Calculated properties

The (110) surface of L10 titanium aluminide (d_slab = 6.0 Å) was studied in PET-MAD-S 1.6 (machine-learned potential), where its surface energy equals 1.93 J/m2.
The (11-20) surface of Li3As in P6/mmm (11.3 Å film) was studied in PBE, where its ionization potential equals 3.96 eV.
Within LDA, the (0001) surface of corundum-type gallium(III) oxide (d_slab = 9.1 Å) (remark: doubtful: it includes the strain energy of another functional's geometry) is found to have a surface energy of 1.16 J/m2.
Within AM05, the (11-20) surface of ordered KCl0.6Br0.4 in R-3m (d_slab = 6.8 Å) (remark: doubtful: it includes the strain energy of another functional's geometry) is found to have a surface energy of 0.25 J/m2.
A S atom occupying a P lattice site in SrCuP in P6_3/mmc (1 of 8 replaced) was studied in revPBE (remark: doubtful: it includes the strain energy of another functional's geometry), where its substitution energy equals -0.24 eV.
Within PBEsol, GeSb2Te4 in R-3m is found to have a lattice constant a of 4.252 Å and a lattice constant c of 38.72 Å. When it is measured, a = 4.25, c = 41 Å (trigonal).
The (100) surface of Co3Pd in Imm2 (3.9 Å film) was studied in PBEsol, where its mean distance to the nearest neighbour equals 2.349 Å, its distance between the film's outermost nuclei equals 2.841 Å and its shortest distance between two atoms equals 2.222 Å.
Within PBEsol, the (10-10) surface of wurtzite zinc selenide in P6_3mc (d_slab = 13.8 Å) is found to have a surface energy of 0.37 J/m2. Measurements on ZnSe (F-43m) find a surface energy of 0.6 J/m² ((110) face, fracture energy, fracture experiments).
A neutral Zn vacancy (site 2 of 2) in ordered Cd0.5Zn0.5O in P3m1 (vs. pure elements, 32 atoms/cell) was studied in PBEsol+D3 (remark: doubtful: it includes the strain energy of another functional's geometry), where its formation energy equals 5.72 eV.
A (11-20)-oriented slab of bismuth (Bi) (thickness ≈ 9 Å, In substituted for the outermost Bi) was studied in PBEsol, where its calculated band gap equals 0.00 eV.
Within PBEsol, the (001) surface of Fe2CoO3 in I4/mmm (d_slab = 6.3 Å) is found to have a mean distance to the nearest neighbour of 2.059 Å, a distance between the film's outermost nuclei of 4.332 Å and a shortest distance between two atoms of 1.995 Å.
Within PBEsol, the (001) surface of rocksalt vanadium carbide (d_slab = 4.1 Å) is found to have a surface energy of 1.67 J/m2. In the lab, VC (Fm-3m) shows a mean surface energy of 1.35 J/m².
Ge2Si3 in C2/m was studied in PBEsol, where its lattice constant a equals 20.32 Å, its lattice constant b equals 3.914 Å, its lattice constant c equals 5.529 Å, its density equals 3.602 g/cm³, its mean distance to the nearest neighbour equals 2.376 Å and its β of the conventional cell equals 105.7 °.
The (001) surface of rocksalt lithium bromide in Fm-3m (d_slab = 8.3 Å) was studied in PBEsol, where its calculated smallest direct gap equals 4.969 eV. In the lab, bulk LiBr (rock salt, Fm-3m) shows a band gap of 7.6 eV (mostly low-temperature values).
An isolated sheet of Sb2STe2 in R3m (2-layer slab) was studied in HSE03 (remark: doubtful), where its ionization potential equals 4.34 eV.
Within rev-vdW-DF2, an As atom occupying a Se lattice site (next to 3 Ti) in TiPtSe4 in P-3m1 (1 of 16 replaced) is found to have a density of states within about 0.4 eV of the Fermi level of 0.265 states/eV per atom.
ZrTa2C3 in P-3m1 was studied in PBEsol, where its density of states within about 0.2 eV of the Fermi level equals 0.293 states/eV per atom.
The (010) surface of GaAl2P3 in Imm2 (d_slab = 11.6 Å) was studied in PBEsol, where its ionization potential equals 5.55 eV.
The (100) surface of Hg3SeTe2 in I-4m2 (6.8 Å film) was studied in PBE, where its ionization potential equals 4.90 eV.
Within PBEsol, Ni substituting for Co in TiTaRuCo in P4mm (12.5% Ni) is found to have a density of states within about 0.4 eV of the Fermi level of 0.858 states/eV per atom, a spin polarisation near the Fermi level of 5.19 %, a net spin moment of the cell of 5.772 μB and a largest spin moment on one atom of 0.921 μB.
Within PBEsol, cesium hexaiodostannate double perovskite is found to have a volume of 42.9 Å³/atom. Experiment gives it a volume of 43.67 Å³/atom (293 K, diffraction).
Within PBEsol, anti-rutile dititanium nitride is found to have a density of states within about 0.2 eV of the Fermi level of 0.484 states/eV per atom.
Within PBE+U, the (110) surface of ZrTi2N2O in I4mm (d_slab = 8.7 Å) is found to have a calculated band gap of 0.00 eV.
Within PBE, the (11-20) surface of ScAlO3 in R3c (5.1 Å film) is found to have an electron affinity of 2.65 eV.